First-principles data

| compound | space group | system | theory | remark | formation energy [eV per atom] | expt. |
|---|---|---|---|---|---|---|
| 2H delafossite GaCuO2 | - | - | r²SCAN+D3(BJ)-ATM | - | -1.52 | - |
| GaP | - | - | MS2 | doubtful: it includes the strain energy of another functional's geometry | -0.41 | formation enthalpy -24.8 kcal/mol, or -0.538 eV/atom (sphalerite, 298 K, from cell with red phosphorus, emf) |
| orthorhombic AuHg3SO | #25 | - | MACE-MPA-0 (machine-learned potential) | doubtful: it includes the strain energy of another functional's geometry | -0.07 | - |
| orthorhombic YVAs4 | #31 | - | PET-OMat-S (machine-learned potential) | - | -0.52 | - |
| Sn2Ge2S5Se3 | Cm | - | SevenNet-l3i5 (machine-learned potential) | - | -0.25 | - |
| W3MoS6Se2 | Cm | - | PBE+D3(BJ) | - | -0.87 | - |
| 4H-SnS2 | - | free-standing 2D crystal, number of layers: 1 | SevenNet-0+D3(BJ) (machine-learned potential) | - | -0.47 | - |
| trigonal GeSSe | #156 | free-standing 2D crystal, number of layers: 1 | PET-MAD-S 1.6+D3(BJ) (machine-learned potential) | - | -0.18 | - |
| tetragonal RbZrFeAs2 | #119 | - | MACE-MPA-0 (machine-learned potential) | doubtful: it relaxed to a cell whose proportions differ from the given one's by over 8% | -0.50 | - |
| WMoO4 | Cmmm | - | PW91 | doubtful: it includes the strain energy of another functional's geometry | -1.95 | - |
| orthorhombic HfZrN | #65 | - | r²SCAN | - | -1.37 | - |
| PbSn3O4 | Pmm2 | sheet, 1 layer | MACE-MPA-0+D3(BJ) (machine-learned potential) | - | -1.32 | - |
| monoclinic Cd3Zn3Se3Te2S | #8 | - | revPBE | - | -0.58 | - |
| ZrTiSe4 | P2/m | - | PBE+D3(BJ) | - | -1.22 | - |
| In2GaAl2Sb5 | Imm2 | - | MACE-MPA-0 (machine-learned potential) | - | -0.14 | - |
| Mg3Zn3TeSe5 | P31m | - | PET-OMat-S+D3(BJ) (machine-learned potential) | - | -0.88 | - |
| LiNbO3-type LiTaO3 | - | - | LDA | doubtful: it includes the strain energy of another functional's geometry | -3.02 | formation enthalpy -1416 kJ/mol (rhombohedral, powder, 298 K, oxide melt solution calorimetry with thermochemical cycle) |
| CrB-type NiB | - | - | GGA-PBE | - | -0.24 | formation enthalpy -46.4 kJ/mol (orthorhombic, 298 K) |
| hexagonal YMn6SnSi3Ge2 | #187 | - | MACE-MPA-0 (machine-learned potential) | - | -0.32 | - |
| RuGe | Pm-3m | - | optB88-vdW | doubtful: it includes the strain energy of another functional's geometry | -0.14 | - |
| B31 NiSi | - | - | MACE-MPA-0 (machine-learned potential) | - | -0.51 | formation enthalpy -85.3 kJ/mol, or -0.442 eV/atom (298 K) |
| monoclinic Al8C3Si2Ge | #8 | - | LDA | - | 0.16 | - |
| Sr2ZrRuO6 | I4/m | - | LAK | doubtful: it includes the strain energy of another functional's geometry | -2.90 | - |
| rhombohedral In2GaAl2As5 | #160 | - | GGA-PBEsol | - | -0.29 | - |
| scheelite-type KTcO4 | #88 | - | revPBE | - | -1.75 | formation enthalpy -1022 kJ/mol, or -1.766 eV/atom (assessed cycle from measured solution and combustion enthalpies) |
| monoclinic Hf3ZrS8 | #10 | free-standing 2D crystal, number of layers: 1 | PBE+D3(BJ) | - | -1.61 | - |
| monoclinic ZrTiTe4 | #10 | - | PBE+D3(BJ) | - | -0.78 | - |
| tetragonal Ba2CaPbZr4O12 | #139 | - | WC | doubtful: it includes the strain energy of another functional's geometry | -3.21 | - |
| rhombohedral Sn3PtSe2S6 | #166 | - | GGA-PBE | doubtful: it includes the strain energy of another functional's geometry | -0.37 | - |
| H5AsP2O10 | P-1 | - | r²SCAN+D3(BJ) | - | -1.64 | - |
| PbGeO2 | Pc | - | MACE-MPA-0 (machine-learned potential) | doubtful: it includes the strain energy of another functional's geometry | -1.33 | - |
| monoclinic InAlN2 | #8 | - | BLYP+D3 | doubtful: it includes the strain energy of another functional's geometry | -0.91 | - |